Calculated properties

[WC] cubic ThSi in Pm-3m, #221 (remark: doubtful: it includes the strain energy of another functional's geometry): energy per atom referenced to the Pnma structure = 297.6 meV/atom
[HSE06+D3(BJ)] monoclinic HfO2, +2.4% [010] uniaxial strain, lateral dimensions fixed: calculated smallest valence-to-conduction band gap at the same k-point = 5.720 eV [lab value: unstrained HfO2 (monoclinic, P21/c): smallest direct gap = 5.61 eV (powder, 300 K, diffuse reflectance)]
[GGA-PBEsol] cubic K2AgLuCl6 in Fm-3m, #225, at p = 4 GPa: calculated smallest valence-to-conduction band gap at the same k-point = 3.970 eV
[r²SCAN] orthorhombic FeSe in Cmme, #67, at p = 4 GPa: electronic DOS in a window of about ±0.4 eV centered on the Fermi energy = 0.444 states/eV per atom, maximum spin magnetic moment on a single atom = 2.521 μ_B